First-principles data

PET-OMat-S (machine-learned potential) predicts that monoclinic ordered Hf0.5Ti0.5N (space group C2/m) has a V/N of 11 Å³ per atom.
PET-OMAD-S (machine-learned potential) gives monoclinic GeMgN4SiSn (space group Cm) (1/1 SL) a V/N of 13 Å³ per atom.
DFT-PBE gives monoclinic AsGa3In3P5 (space group Cm) (1/1 SL) a V/N of 24 Å³ per atom.
DFT-PBEsol predicts that monoclinic ordered PbSnSTe0.5Se0.5 (space group Pc) (2/2 SL) has a V/N of 27 Å³ per atom.
PET-OMAD-S+D3(BJ) (machine-learned potential) predicts that orthorhombic ordered GaP0.25As0.5Sb0.25 (space group Amm2) has a V/N of 23 Å³ per atom.
DFT (LDA) predicts that HfSeTe (space group C2/m) has a V/N of 25 Å³ per atom.
DFT-PBEsol predicts that orthorhombic CsCuS2 (space group Cmcm) has a V/N of 34 Å³ per atom.
DFT (r2SCAN) predicts that zinc-blende GaAs (space group F-43m) has a V/N of 23 Å³ per atom. In experiments on it, the volume is 22.59 Å³/atom (diffraction).
DFT-PBEsol gives tetragonal ordered Mo0.5W0.5O3 (space group P4mm) (1/1 SL) a V/N of 14 Å³ per atom.
SevenNet-0 (machine-learned potential) predicts that LiAgGa2O4 (space group P3m1) (1 + 1 superlattice) has a V/N of 13 Å³ per atom.
PET-MAD-S 1.6 (machine-learned potential) predicts that rhombohedral Ca3La3Pb2 (space group R-3m) (1/1 SL) has a V/N of 33 Å³ per atom.
PET-MAD-S 1.6 (machine-learned potential) gives trigonal CGeSiSn (space group P3m1) a V/N of 18 Å³ per atom.
PET-OMat-S (machine-learned potential) predicts that cubic BLi2Sb (space group Fm-3m) has a V/N of 15 Å³ per atom.
MACE-MPA-0 (machine-learned potential) gives trigonal ordered HgSe0.5Te0.25S0.25 (space group P3m1) (2/2 SL) a V/N of 32 Å³ per atom.
DFT-PBE gives InGaN2 (space group Cm) a V/N of 14 Å³ per atom.
PET-MAD-S 1.6 (machine-learned potential) gives hexagonal ordered YNbN2Se0.5S0.5 (space group P-6m2) (1/1 SL) a V/N of 15 Å³ per atom.
MACE-MPA-0 (machine-learned potential) gives rhombohedral ordered Mg0.5Zn0.5Sn0.5Si0.5O3 (space group R3) (2/2 SL) a V/N of 10 Å³ per atom.
DFT (LDA) gives tetragonal KLiTe (space group P4/nmm) a V/N of 28 Å³ per atom. Measurements on it find a volume of 30.12 Å³/atom (diffraction).
DFT (r2SCAN) gives trigonal HfOSZr (space group P3m1) (1/1 SL) a V/N of 15 Å³ per atom.
PET-OMat-S (machine-learned potential) gives trigonal Al4As4BiIn2P (space group P3m1) (2/2 SL) a V/N of 26 Å³ per atom.
DFT-PBE gives WMo3 (space group P4/mmm) a V/N of 16 Å³ per atom.
PET-OMAD-S (machine-learned potential) predicts that hcp magnesium metal (space group P63/mmc) has a V/N of 22 Å³ per atom. When it is measured, the volume is 23.24 Å³/atom (diffraction).
SevenNet-0 (machine-learned potential) predicts that tetragonal Al2NbRu4Ti (space group P4/mmm) (2/2 SL) has a V/N of 14 Å³ per atom.
DFT-PBEsol predicts that tetragonal FeMnNi (space group I4mm) (remark: doubtful) has a V/N of 10 Å³ per atom.